Simulation summary

compound	symmetry	case	measured	method	remark	result
PdPtSb	F-43m	-	-	HSE	-	lowest optical phonon at the zone centre (negative if imaginary) 133.1 cm⁻¹
BaMgOS	P63mc	-	-	PBEsol+U+D4	-	calculated smallest direct gap 3.607 eV
MgZn4Se2Te3	R3m	-	-	PBEsol+D3(BJ)	doubtful: the result may owe much to the strain of another method's geometry	calculated smallest direct gap 0.663 eV
3R-molybdenum disulphide	R3m	under biaxial strain of -1.6% in the (0001) plane	unstrained MoS2 (R3m): volume 17.73 Å³/atom (diffraction)	CHGNet 0.3.0+D3(BJ) (machine-learned potential)	-	volume 17 Å³ per atom
CrSbF6	R-3	+3% shear strain between [1-100] and [0001]	-	AM05+U	-	largest spin moment on one atom 2.909 μB
ZrSnSeTe3	P3m1	-	-	r²SCAN+rVV10	-	lowest optical phonon at the zone centre (negative if imaginary) 18.21 cm⁻¹
CoAu3	P4/mmm	-	-	SCAN+rVV10	not the ground state; doubtful: it includes the strain energy of another functional's geometry	formation energy 0.0 eV per atom
Ta2Ru	P4/mmm	-	-	r²SCAN+SOC	doubtful: it includes the strain energy of another functional's geometry	formation energy -0.3 eV per atom
TlScF6	R-3	pressurized to 10 GPa	-	HISS	-	calculated band gap 7.4 eV
HgZn3S2Te2	R3m	-	-	r²SCAN+rVV10	-	volume 25 Å³ per atom
Pt2AgZn	Pmmm	-	-	HSEsol+SOC	-	calculated band gap 0.0 eV
TaVPd2Si4	P4/mmm	-	-	HSE	-	density of states within about 0.2 eV of the Fermi level 0.296 states/eV per atom; shear modulus (Hill average) 22.12 GPa; Young's modulus (Hill average) 63.89 GPa; elastic constant C11 213.4 GPa; elastic constant C12 202.6 GPa; elastic constant C13 154.4 GPa
Zn3MoO6	R3	-2% biaxial strain in the (0001) plane	-	GGA-PBEsol	-	lowest optical phonon at the zone centre (negative if imaginary) 60.60 cm⁻¹; mean electronic relative permittivity 6.521; long-wavelength refractive index (mean over directions) 2.554; birefringence (extraordinary less ordinary index) -0.059
PuCl3	P63/m	-	-	SOGGA	doubtful	density of states within about 0.2 eV of the Fermi level 2.190 states/eV per atom; spin polarisation near the Fermi level 100 %
ScHfCu4	P4/mmm	-	-	PET-MAD-S 1.6 (machine-learned potential)	-	volume 15 Å³ per atom
ScHfSn	P4/nmm	-	-	SOGGA	-	volume 22 Å³ per atom
In3Al4P7	R3m	-	-	SOGGA11	-	volume 23 Å³ per atom
ordered Sn0.5Si0.5O2	I-4	pressurized to 2.5 GPa	-	r²SCAN	without LO-TO splitting	highest zone-center phonon frequency 964 cm⁻¹
Ta2Co	I4/mcm	under biaxial strain of +2% in the (110) plane	-	EAM (force field)	without LO-TO splitting	highest zone-center phonon frequency 284 cm⁻¹
Sr3Se2Te	P-3m1	-	-	WC	-	mean electron effective mass 0.37 electron masses
Ba2TiSnO6	Fm-3m	pressurized to 1.5 GPa	-	CAM-B3LYP	-	volume 13 Å³ per atom
MnSnAl	P42/mmc	-	-	GGA-PBEsol	-	density of states within about 0.2 eV of the Fermi level 0.679 states/eV per atom; spin polarisation near the Fermi level -1.01 %; shear modulus (Hill average) 61.05 GPa; Young's modulus (Hill average) 150.8 GPa; elastic constant C11 194.2 GPa; elastic constant C12 1.03 GPa
Pb2CdSn2S5	R-3m	under biaxial strain of +1.5% in the (0001) plane	-	r²SCANh	-	calculated band gap 0.8 eV
K2NiF4-type barium orthostannate	-	[001], [100] shear strain component = +4.5%	-	r²SCAN	-	lowest optical phonon at the zone centre (negative if imaginary) 90.19 cm⁻¹